Calculations on NiRu8MoTa2 (P3m1) with PET-OMat-S (machine-learned potential) (remark: without LO-TO splitting) yield an ω_max(Γ) of 350 cm^-1.
With r²SCAN, we obtain for Hf3SnSi (Cmmm) a volume per atom of 19.9 Å^3/atom.
With GGA-PBEsol, we obtain for Al3Co4Si (P4/mmm) (at a pressure of 5 GPa) a unit-cell parameter a of 2.774 Å, a length of lattice vector c of 11.21 Å, a density ρ of 6.636 g/cc, a mean NN distance of 2.388 Å, a minimum distance from Si to its nearest neighbors of 2.348 Å and a longest Si bond length in the first coordination shell of 2.348 Å.
With r²SCAN, we obtain for HfCaN2 (I4_1/amd) (using the CaTiN2 cell parameters) a mean NN distance of 2.156 Å and a ⟨d⟩ from the Hf site to its 6 NNs of 2.226 Å.
With MACE-MPA-0 (machine-learned potential), we obtain for RuBaN3 (Cmcm) a volume per atom of 16.7 Å^3/atom.
Calculations on CoRuIrMgC (Pmmm) with LDA yield a Debye temperature from elastic constants of 529.3 K.
Calculations on CdVBr4 (C2/m) (parallel spins) with DSH yield a net magnetic moment μ of 0.50 Bohr magnetons per atom.
Calculations on LaTa2Sn2 (I4/mmm) with HSE06 yield a calculated electronic band gap of 0.00 eV.
With r²SCAN, we obtain for GaTi7N2 (Fm-3m) a bulk modulus B of 173 GPa.
With PBEsol+U, we obtain for cubic strontium titanium oxide (-1.2% isotropic strain within the (111) plane) a calculated Eg^dir of 2.554 eV. In experiments on unstrained SrTiO3 (perovskite, Pm-3m), the smallest direct gap is 3.75 eV (ellipsometry).
With r2SCAN+rVV10, we obtain for Rh3NiAl6 (Amm2) a volume per atom of 13.4 Å^3/atom.
Calculations on RuCoIrTi (F-43m) with LDA (remark: doubtful) yield a volume per atom of 13.2 Å^3/atom.
With HSE06, we obtain for Sn2Cu5In (Pmm2) (remark: doubtful: it includes the strain energy of another functional's geometry) a formation energy of 0.03 eV per atom.
With GGA-PBEsol, we obtain for Pt2K4Te3Se (Cm) (+1.6% isotropic strain within the (100) plane) a calculated electronic band gap of 0.73 eV.
With HSE06, we obtain for BiHgBaK (F-43m) a calculated Eg^dir of 1.309 eV and a mh* (harmonic average over directions) of 0.394 m₀.
With GGA-PBEsol, we obtain for FeHfAs (P-62m) (using the NbFeAs cell parameters) an elastic stiffness c33 of 388.0 GPa, an elastic stiffness c44 of 147.6 GPa, a Poisson's ratio from the Hill-averaged bulk and shear moduli of 0.300, a polycrystalline P-wave velocity of 5.717 km s⁻¹, a speed of sound (shear waves, polycrystal) of 3.054 km s⁻¹ and a Debye temperature from elastic constants of 424.5 K.
With rVV10, we obtain for C2H6IN (Pbca) a bulk modulus B of 8 GPa.
With HSE06+D3, we obtain for B2F3I3 (P-6) (at a pressure of 1 GPa) a calculated electronic band gap of 3.41 eV.
With HSE06, we obtain for Al7NSb6 (I-4m2) a calculated electronic band gap of 0.75 eV.
Calculations on BP (boron monophosphide) (P6_3/mmc) (-0.75% isotropic strain within the (0001) plane) with GFN1-xTB (tight binding) yield a volume per atom of 16.7 Å^3/atom. As measured, unstrained BP (F-43m) has a volume of 11.68 Å³/atom (diffraction).
With PET-OMat-S (machine-learned potential), we obtain for Cd4CaSr5 (P4/mmm) a lowest zone-center optical phonon frequency (negative if imaginary) of 26.48 cm^-1.
Calculations on C14H12F12I2N2 (P-1) with PET-MAD-S 1.6+D3(BJ) (machine-learned potential) yield a volume per atom of 11.8 Å^3/atom. In experiments on it, the volume is 12.08 Å³/atom (90 K, diffraction).
With GGA-PBEsol, we obtain for CoNi4La2Si3 (P-4m2) (sheared by +5.4% between the [100] and [001] axes) a net magnetic moment μ of 0.21 Bohr magnetons per atom.
With optB88-vdW, we obtain for RuTeCl (P-1) (P-1-type order, 54% pairs of dissimilar atoms) (remark: doubtful: it includes the strain energy of another functional's geometry) a formation energy of -0.32 eV per atom.